Cr3 Ge5 Y2 (space group C2/c) | PBE | lattice constant a: 13.89 Å | lattice constant b: 9.829 Å | lattice constant c: 5.688 Å | β of the conventional cell: 114.1 °
Ca2Hf2SiCl5 (space group Immm) | PBEsol | lattice constant a: 3.836 Å | lattice constant b: 7.364 Å | lattice constant c: 15.73 Å | density: 4.802 g/cm³ | mean distance to the nearest neighbour: 2.620 Å
Bi1 Ga1 Ge2 Te5 (space group P3m1), -1.5% biaxial strain in the (0001) plane | rev-vdW-DF2 | lattice constant a: 4.155 Å | lattice constant c: 17.21 Å | density: 6.851 g/cm³ | mean distance to the nearest neighbour: 2.927 Å | shortest distance from Ga to its first shell of neighbours: 2.765 Å | longest distance from Ga to its first shell of neighbours: 3.081 Å
RbAlO2 (space group Fd-3m) | PBEsol | lattice constant a: 8.044 Å | density: 3.687 g/cm³ | mean distance to the nearest neighbour: 2.140 Å | shortest distance from Rb to its first shell of neighbours: 3.335 Å | longest distance from Rb to its first shell of neighbours: 3.483 Å [measured: a = 7.91 Å (diffraction)]
Fe1 Mn1 Ni5 Pd1 (space group P4/mmm) | PBEsol | lattice constant a: 3.580 Å | lattice constant c: 7.078 Å | density: 9.345 g/cm³ | mean distance to the nearest neighbour: 2.468 Å | shortest distance from Mn to its first shell of neighbours: 2.532 Å | longest distance from Mn to its first shell of neighbours: 2.590 Å
WCoGe (space group P-62m), spins ferromagnetic | PBE | lattice constant a: 6.049 Å | lattice constant c: 3.865 Å | density: 12.83 g/cm³ | mean distance to the nearest neighbour: 2.427 Å
infinite-layer SrFeO2, no spin | PBE | lattice constant a: 3.769 Å | lattice constant c: 3.678 Å | density: 5.576 g/cm³ | mean distance to the nearest neighbour: 2.072 Å [measured: SrFeO2 (P4/mmm): a = 3.991, c = 3.475 Å (295 K, synchrotron powder X-ray diffraction)]
ordered Hf0.5Zr0.5O2 (space group Cmmm), +1% uniaxial strain along [100] | PBEsol | lattice constant a: 6.896 Å | lattice constant b: 6.846 Å | lattice constant c: 3.209 Å | density: 7.315 g/cm³ | mean distance to the nearest neighbour: 2.087 Å | shortest distance from Hf to its first shell of neighbours: 2.079 Å
Ag1 In5 Te8 (space group C2), at 2 GPa | PBEsol | lattice constant a: 8.605 Å | lattice constant b: 12.13 Å | lattice constant c: 8.617 Å | density: 6.287 g/cm³ | mean distance to the nearest neighbour: 2.752 Å | shortest distance from In to its first shell of neighbours: 2.744 Å
Co1 Hf1 Si2 W1 (space group I-4m2) | PBEsol | lattice constant a: 3.726 Å | lattice constant c: 10.63 Å | density: 10.74 g/cm³ | mean distance to the nearest neighbour: 2.446 Å | shortest distance from W to its first shell of neighbours: 2.404 Å | longest distance from W to its first shell of neighbours: 2.635 Å
Co2 Ni3 Si10 (space group I4/mmm) | PBEsol | lattice constant a: 3.774 Å | lattice constant c: 26.72 Å | density: 5.016 g/cm³ | mean distance to the nearest neighbour: 2.300 Å | shortest distance from Ni to its first shell of neighbours: 2.305 Å | longest distance from Ni to its first shell of neighbours: 2.340 Å
Mn3O4 (space group Fdd2) | PBEsol | lattice constant a: 8.125 Å | lattice constant b: 9.305 Å | lattice constant c: 7.982 Å | density: 5.037 g/cm³ | mean distance to the nearest neighbour: 1.909 Å | shortest distance from Mn to its first shell of neighbours: 1.892 Å [measured: Mn3O4 (tetragonal, I41/amd): density 4.84 g/cm³ (298 K)]
K1 Na1 O3 V1 (space group C2/c) | PBE+U | lattice constant a: 5.827 Å | lattice constant b: 11.08 Å | lattice constant c: 5.496 Å | β of the conventional cell: 99.00 °
Ga1 K3 Se3 (space group P2_1/c), -4.5% biaxial strain in the (010) plane | PBE | lattice constant a: 7.824 Å | lattice constant b: 14.33 Å | lattice constant c: 10.08 Å | density: 3.150 g/cm³ | mean distance to the nearest neighbour: 2.753 Å | shortest distance from K to its first shell of neighbours: 3.163 Å
O4 Ti1 W1 (space group I-4m2), +1% biaxial strain in the (001) plane | PBE | lattice constant a: 3.970 Å | lattice constant c: 8.670 Å | density: 7.189 g/cm³ | mean distance to the nearest neighbour: 1.987 Å | shortest distance from W to its first shell of neighbours: 1.986 Å | longest distance from W to its first shell of neighbours: 2.045 Å
gamma′-tetracobalt nitride | PBEsol | lattice constant a: 3.669 Å | density: 8.394 g/cm³ | mean distance to the nearest neighbour: 1.987 Å | shortest distance from N to its first shell of neighbours: 1.835 Å | longest distance from N to its first shell of neighbours: 1.835 Å [measured: a = 3.738 Å]